Computed values

Task: estimate the AM05 result for hafnium molybdenum nitride (HfMoN2) (P-6, #174).
Answer: D(E) averaged from about 0.4 eV below to about 0.4 eV above E_F 0.202 states/eV per atom

Q: What does r2SCAN give for Pb2Si6CGe7 (P3m1) (at 1.5 GPa)?
A: The D(E) averaged from about 0.4 eV below to about 0.4 eV above E_F is 0.161 states/eV per atom.

Q: What does PBE give for strontium lead cadmium oxide (SrPbCd4O6) (Cmmm, #65) (keeping the SrPbMn4O6 lattice)?
A: The D(E) averaged from about 0.4 eV below to about 0.4 eV above E_F is 0.295 states/eV per atom.

Q: What does LAK give for molybdenum iron iridium boride (MoFeIr2B2) (Pmn21, #31) (+2% biaxial strain parallel to (010))?
A: The D(E) averaged from about 0.4 eV below to about 0.4 eV above E_F is 0.464 states/eV per atom, the electron spin polarization in an energy window around E_F is -11.84 % and the largest atomic spin magnetic moment is 3.066 μB.

Task: estimate the PBE+D4 result for Al2In6N7As (Cm, #8).
Answer: D(E) averaged from about 0.4 eV below to about 0.4 eV above E_F 0.059 states/eV per atom

Q: What does PW91 give for tantalum tin telluride (Ta3SnTe6) (P63/mcm, #193) (remark: doubtful)?
A: The D(E) averaged from about 0.4 eV below to about 0.4 eV above E_F is 0.379 states/eV per atom.

Task: estimate the PBE result for niobium molybdenum sulfide (Nb3MoS8) (Cm, #8) (+1.2% biaxial strain parallel to (100)).
Answer: D(E) averaged from about 0.4 eV below to about 0.4 eV above E_F 0.521 states/eV per atom

Q: What does LDA give for GeGa4Te7 (P-3m1, #164)?
A: The D(E) averaged from about 0.4 eV below to about 0.4 eV above E_F is 0.460 states/eV per atom.

Q: What does LDA give for hafnium zirconium tantalum selenide (Hf2ZrTaSe8) (P2/m, #10) (remark: doubtful)?
A: The D(E) averaged from about 0.4 eV below to about 0.4 eV above E_F is 0.279 states/eV per atom.

Q: What does PBE give for intermetallic YRu4Al8 (I4/mmm, #139) (keeping the YFe4Al8 lattice)?
A: The D(E) averaged from about 0.4 eV below to about 0.4 eV above E_F is 0.651 states/eV per atom.

Task: estimate the PBE result for rhodium boride (Rh5B4) (P63/mmc, #194) (remark: doubtful).
Answer: D(E) averaged from about 0.4 eV below to about 0.4 eV above E_F 0.331 states/eV per atom

Task: estimate the PBE+D3(BJ) result for As2PBr (P3m1, #156).
Answer: D(E) averaged from about 0.4 eV below to about 0.4 eV above E_F 0.344 states/eV per atom

Q: What does PBE+D3(BJ) give for WMoTe4 (P21/m) (+2.25% shear strain between [100] and [010])?
A: The D(E) averaged from about 0.4 eV below to about 0.4 eV above E_F is 0.334 states/eV per atom, the strain energy E_s is 2.060 meV atom⁻¹ and the τ is 1.203 GPa.

Q: What does optB86b-vdW give for intermetallic ScMn6Sn6 (P6/mmm, #191) (ferromagnetic (0001) planes stacked antiferromagnetically)?
A: The D(E) averaged from about 0.4 eV below to about 0.4 eV above E_F is 0.766 states/eV per atom and the largest atomic spin magnetic moment is 2.213 μB.
In the lab, ScMn6Sn6 (P6/mmm) shows an ordered moment of 2.19 μB (for Mn, 2 K, neutron diffraction).

Task: estimate the PBE result for hafnium zirconium niobium nitride (Hf3ZrNb2N6) (P3m1, #156).
Answer: D(E) averaged from about 0.4 eV below to about 0.4 eV above E_F 0.343 states/eV per atom

Task: estimate the PBEsol result for intermetallic Co9Ag2Cu (Pm, #6) (+4.5% shear, axes [100] and [010]).
Answer: D(E) averaged from about 0.4 eV below to about 0.4 eV above E_F 0.967 states/eV per atom, electron spin polarization in an energy window around E_F -61.05 %, largest atomic spin magnetic moment 1.683 μB, strain energy E_s 5.455 meV atom⁻¹ and τ 3.277 GPa